{"compound": "trigonal Ti2VAlC2", "space_group": "P3m1", "system": "at the lattice parameters of Ti2NbAlC2", "method": "rMS-RPBEl", "density of states N(E) averaged over approximately EF ± 0.4 eV [states/eV per atom]": 0.379}
{"compound": "LiAu2Sn", "space_group": "Fm-3m", "method": "PBEsol", "E_form [eV/atom]": -0.39}
{"compound": "TaVGe", "space_group": "Fmmm", "method": "PET-MAD-S 1.6 (machine-learned potential)", "lowest ω_opt(Γ) (< 0 if imaginary) [cm^-1]": 97.15}
{"compound": "trigonal Ag2Sn3", "space_group": "P-3m1", "method": "RPA@r²SCAN", "E_form [eV/atom]": 0.15}
{"compound": "tetragonal Ti2RuZn", "space_group": "P4/mmm", "system": "uniaxial strain ∥ [001]: +1%", "method": "r2SCAN", "lowest ω_opt(Γ) (< 0 if imaginary) [cm^-1]": 154.7}
{"compound": "cubic YPt2In", "space_group": "Fm-3m", "method": "PBEsol", "lowest ω_opt(Γ) (< 0 if imaginary) [cm^-1]": 58.38}
{"compound": "w-BN", "space_group": "P6_3mc", "experiment": "BN (F-43m): volume 5.91 Å³/atom (diffraction)", "method": "PET-OMAD-S (machine-learned potential)", "cell volume per atom [A^3/atom]": 5.9}
{"compound": "tetragonal Li2CaOSe", "space_group": "P4/mmm", "method": "PBEsol", "E_form [eV/atom]": -1.93}
{"compound": "triclinic KCaI2Br", "space_group": "P1", "method": "LDA", "remark": "doubtful", "hole eff. mass (directional harmonic avg.) [m_0]": 1.501}
{"compound": "Sc2GaN3", "space_group": "P21/m", "system": "on the lattice of Sc2InN3", "method": "M06-2X", "calculated direct gap Eg,dir [eV]": 4.738}
{"compound": "CuBiZrS4", "space_group": "Imma", "method": "PBEsol", "bulk elastic modulus [GPa]": 77}
{"compound": "orthorhombic ordered K0.5Li0.5CuBr2", "space_group": "I222", "method": "MS-PBEl", "E_form [eV/atom]": -0.97}
{"compound": "Cs2AgCl7", "space_group": "I4/mmm", "method": "BEEF-vdW", "cell volume per atom [A^3/atom]": 34.2}
{"compound": "tetragonal Ti2As", "space_group": "P4/nmm", "method": "LDA (VWN)", "density of states N(E) averaged over approximately EF ± 0.2 eV [states/eV per atom]": 0.755}
{"compound": "trigonal ZnAt2", "space_group": "P-3m1", "method": "r²SCAN+rVV10", "conduction-band effective mass [m_0]": 0.36}
{"compound": "monoclinic ScIn2S4Br", "space_group": "C2/m", "method": "HSE06", "remark": "without LO-TO splitting", "highest-frequency Γ mode without LO–TO splitting [cm^-1]": 321}
{"compound": "CuBiS2", "space_group": "Pnma", "experiment": "band gap 1.65 eV (approximate value)", "method": "HISS", "calculated direct gap Eg,dir [eV]": 1.770}
{"compound": "tetragonal ordered Mg0.4Cd0.2Zn0.4Te", "space_group": "I-4m2", "method": "HSEsol", "remark": "without LO-TO splitting", "highest-frequency Γ mode without LO–TO splitting [cm^-1]": 302}
{"compound": "monoclinic ScYAl2N4", "space_group": "P2/m", "method": "PBEsol", "E_form [eV/atom]": -1.51}
{"compound": "CuSi", "space_group": "Immm", "system": "at 7.5 GPa", "method": "r2SCAN", "density of states N(E) averaged over approximately EF ± 0.2 eV [states/eV per atom]": 0.232}
{"compound": "α-SnSe", "system": "uniaxial strain ∥ [100]: +0.8%", "method": "r²SCAN+rVV10", "strain energy Es [meV/atom]": 0.237, "σ (uniaxial, tension positive) [GPa]": 0.349}
{"compound": "HfRuCoGa", "space_group": "F-43m", "method": "HSE06", "bulk elastic modulus [GPa]": 208}
{"compound": "monoclinic K4HCl2Br", "space_group": "P2/m", "method": "PBEsol", "remark": "doubtful", "hole eff. mass (directional harmonic avg.) [m_0]": 4.253}
{"compound": "monoclinic Ag2ZnSiO4", "space_group": "Pc", "system": "(001) in-plane biaxial strain of +1.5%", "method": "r2SCAN", "strain energy Es [meV/atom]": 1.976, "average of the two in-plane principal stresses (tension taken as positive) [GPa]": 1.634}